trigonal Pt2CuAl6 in P-3m1, no. 164 by PBEsol => density of electronic states g(E) within roughly 0.4 eV on either side of the Fermi level 0.334 states/eV per atom
orthorhombic Sb2Se3, two-dimensional crystal, 1-layer slab by LDA => theoretical direct gap Eg,dir 0.817 eV; vs lab value: bulk Sb2Se3 (orthorhombic, Pnma): smallest direct gap 1.17 eV (298 K)
In2GaAlN4 in I-4, Cd substituting for Ga, 1 in 4 by mBJ (remark: doubtful) => net magnetic moment of the simulation cell (spin only) 1 μ_B
monoclinic Zn3CdS2Se2 in Pm, no. 6 by PBE => electron effective mass m* 0.11 m0
monoclinic Ga3Al2As2P3 in Cm, no. 8 by PBE (remark: doubtful: the cell isn't fully relaxed) => electron effective mass m* 0.10 m0
GeSc2SeTe3 in Imm2, (010) surface, 8.8 Å film by HSE06 => ionization potential 4.96 eV
Zn3SSe2 in P3m1, (11-20) surface, 6.0 Å film by PBE => ionization potential 5.82 eV
alpha-cristobalite SiO2 in P41212, neutral O vacancy, 24-atom cell, Si-rich by PBE => defect formation enthalpy ΔHf 0.85 eV
InGaS3 in Cm, (010) surface, 7.7 Å film by HSE06@PBE => theoretical direct gap Eg,dir 2.941 eV; vs lab value: bulk InGaS3 (P61): band gap 2.73 eV (imaging spectroscopic ellipsometry)
(010)-oriented orthorhombic Au2O3 surface in Fdd2, no. 43, slab thickness = 9.6 Å by PBEsol => ionization potential 6.56 eV
AlIn3AsSb3 in R3m by PBEsol => bulk modulus B0 47 GPa
trigonal Ga6P2AsSb3 in P3m1, no. 156, neutral point defect V_Ga (site 6 of 6), 36-atom supercell, elemental reference states by LDA (remark: doubtful: it includes the strain energy of another functional's geometry) => defect formation enthalpy ΔHf 2.41 eV
Sc2VN3, (10-10) film, about 8 Å thick ({211} on the underlying cubic axes), with In for the outermost Sc by PBE => net magnetization 0.10 μ_B/atom
(010)-oriented orthorhombic Sc3InAlN5 surface in Imm2, no. 44, slab thickness = 6.7 Å by HSE06 => theoretical Eg 2.07 eV
Bi2Te2Se in P2/m, I substituting for Te (site 2 of 3), 25% I by r2SCAN+D4 => theoretical max. energy gap near EF 0.508 eV, theoretical energy gap between occupied and unoccupied states 0.000 eV; vs lab value: undoped Bi2Te2Se (R-3m): band gap 0.3 eV
rhombohedral Sb2SeTe2 in R-3m, no. 166, two-dimensional crystal, 1-layer slab by PBE+D3(BJ) (remark: doubtful) => ionization potential 4.88 eV